Calculated properties

Calculations on tetragonal Y₃La₂SbO₈I₂ (I4mm, no. 107) with HSE06 yield a mixing enthalpy with respect to P4/mmm LaY₂O₄I and P4/mmm LaSb₂O₄I of -35.62 meV atom⁻¹.
Calculations on the (10-10) surface of Sc3PdAl3Si2 (P-62m) (5.7 Å film) with r²SCAN+D3(BJ) yield a DOS within ~0.2 eV of E_F of 0.359 states/eV per atom.
With r2SCAN, we obtain for tetragonal In₈Pt₃PdZr₄ (I4/mmm, no. 139) a DOS within ~0.4 eV of E_F of 0.419 states/eV per atom and a mixing enthalpy with respect to P4/mmm ZrPdIn₂ and P4/mmm ZrPtIn₂ of -3.092 meV atom⁻¹.
With r²SCANh, we obtain for a neutral sodium antisite on the potassium site (Na_K) (20-fold site) in trigonal NaK₃P₂O₆F₂ (P3̄m1, no. 164) (28-atom cell) a computed largest energy gap near the Fermi level of 6.176 eV and a computed energy gap between occupied and unoccupied states of 6.176 eV.
Calculations on a rubidium dopant on a barium site (Rb_Ba) in rhombohedral TiBaO₃ (1 in 9) with MACE-MPA-0+D3(BJ) (machine-learned potential) yield a ΔE_sub of 4.0 eV.
Calculations on the (010) surface of Pt6Ge3Si (Amm2) (7.0 Å film) with r²SCAN+SOC yield a DOS within ~0.2 eV of E_F of 0.460 states/eV per atom.
Calculations on hexagonal Gd₂O₃ with r2SCAN yield a maximum local spin moment of 6.750 μB.
Calculations on Ag2BiSbSe4 (Imma) with HSE06 yield an average volume per atom of 24 Å³ per atom.
With r2SCAN, we obtain for a potassium dopant on a sodium site (K_Na) (site 1 of 2) in rhombohedral SnSrNa₂Cl₆ (R3, no. 146) (1 in 8) a computed largest energy gap near the Fermi level of 4.096 eV and a computed energy gap between occupied and unoccupied states of 4.096 eV.
With r2SCAN, we obtain for monoclinic PtPd₃Fe (Cm, no. 8) a Voigt-Reuss-Hill Poisson ratio ν_VRH of 0.361, a polycrystalline P-wave velocity of 4.640 km/s, a transverse wave speed c_T in a polycrystalline solid of 2.166 km/s and an elastic Debye temperature θ_D of 297.1 K.
Calculations on monoclinic TaZrC(110) surface (C2/m, no. 12) (6.1 Å film) with r²SCAN+SOC yield a specific surface energy of 2.9 J m⁻².
With PET-OMat-S (machine-learned potential), we obtain for orthorhombic AlGa₅Mn₆(010) surface (Cmmm, no. 65) (11.4 Å film) a specific surface energy of 1.3 J m⁻².
With r2SCAN, we obtain for the (001) surface of LaRh4Ge2 (P42/mnm) (9.7 Å film) a computed electronic band gap of 0.0 eV.
Calculations on monoclinic ZnCa₅O₆ (C2/m, no. 12) with PBEsol0 yield a computed largest energy gap near the Fermi level of 5.774 eV and a computed energy gap between occupied and unoccupied states of 5.774 eV.
With rVV10, we obtain for a (101̄0)-oriented film of Al₅CuY₃ (about 12 Å thick (on the ordered crystal's own axes)) a DOS within ~0.2 eV of E_F of 0.499 states/eV per atom.
With r²SCAN+rVV10, we obtain for a mercury dopant on a gallium site (Hg_Ga) in GaNb₂C MAX phase (P6₃/mmc, no. 194) (1 in 8) a DOS within ~0.4 eV of E_F of 0.390 states/eV per atom.
With PBEsol, we obtain for tetragonal Ni₅ZrSc₄(110) surface (P4/mmm, no. 123) (6.6 Å film) a computed electronic band gap of 0.0 eV.
Calculations on monoclinic V6C5 (C2/m) with PET-MAD-S 1.6 (machine-learned potential) yield a compression modulus of 213 GPa.
With PBEsol, we obtain for a neutral O interstitial in Zr3CoPtNiAl3 (P3) (27-atom cell) a DOS within ~0.4 eV of E_F of 0.514 states/eV per atom.
Calculations on tetragonal Pd₄Mn (I4/m, no. 87) with PBEsol (remark: not the ground state) yield an enthalpy of formation of -0.1 eV per atom.
Calculations on a gallium dopant on an aluminum site (Ga_Al) (next to 8 Al and 6 Cr) in tetragonal Al₃Cr₄ (I4/mmm, no. 139) (1 in 15) with SCAN+rVV10 (remark: doubtful) yield a DOS within ~0.4 eV of E_F of 0.339 states/eV per atom, a spin polarization near the Fermi level of 34.62 %, a total spin moment per cell of 5.071 μB and a maximum local spin moment of 2.031 μB.
With optPBE-vdW, we obtain for a neutral nickel-site vacancy (V_Ni) in tetragonal NiEuGe₃ (I4mm, no. 107) (25-atom cell) a DOS within ~0.4 eV of E_F of 1.139 states/eV per atom, a spin polarization near the Fermi level of 71.68 %, a total spin moment per cell of 33.71 μB and a maximum local spin moment of 6.498 μB.
Calculations on a neutral indium-site vacancy (V_In) in orthorhombic BiAu₂In (Pmmn, no. 59) (32-atom cell) with PBEsol yield a DOS within ~0.4 eV of E_F of 0.393 states/eV per atom.
With SCAN0, we obtain for Cd substituting for Al in BaAlBO3F2 (P-62c) (1 in 6) a computed largest energy gap near the Fermi level of 6.425 eV, a computed energy gap between occupied and unoccupied states of 0.000 eV, a total spin moment per cell of 1 μB and a maximum local spin moment of 0.217 μB. Experimentally, undoped BaAlBO3F2 (P-62c) has an optical gap of 7.52 eV (UV absorption edge).